compound & space group & case & method & result & expt. \\
\hline
Nb$_4$NaCs$_3$O$_{12}$ & Im$\bar{3}$m & - & r²SCAN+rVV10 & mean atomic volume 13.5 Å3/atom & - \\
GaAg$_8$ & I4/mmm & - & GFN1-xTB (tight binding) & elastic tensor component C$_{44}$ 26.49 GPa; ν$_{VRH}$ 0.418; aggregate compressional wave velocity V$_P$ 3.613 km s⁻¹; polycrystalline transverse sound velocity 1.352 km s⁻¹; Debye temperature from elastic constants 172.2 K & - \\
Ga$_3$Nb$_4$ & P6/mmm & - & mBEEF & DOS near E$_F$ (about ±0.2 eV) 0.769 states/eV per atom & - \\
GaZnPt$_2$Ca & P4/nmm & - & r²SCAN-L & theoretical energy gap 0.00 eV & - \\
GaCo$_2$PtSc$_4$ & R$\bar{3}$m & - & PET-OMat-S (machine-learned potential) & ΔE$_f$ -0.62 eV per atom & - \\
SeO$_2$ & P2$_1$2$_1$2$_1$ & at 1 GPa & rev-vdW-DF2 & mean atomic volume 13.9 Å3/atom & SeO2 (P42/mbc) at ambient pressure: volume 14.58 Å³/atom (139 K, diffraction) \\
ZnRb$_2$GeSe$_4$ & P4$_2$/mcm & - & DFT (r2SCAN) & mean atomic volume 27.4 Å3/atom & - \\
V2Cr2C3 & C2/m & +0.5% biaxial strain in the (001) plane & MACE-MPA-0 (machine-learned potential) & E$_{strained}$ − E$_{unstrained}$ 0.808 meV per atom; mean biaxial stress (tension positive) 2.715 GPa & - \\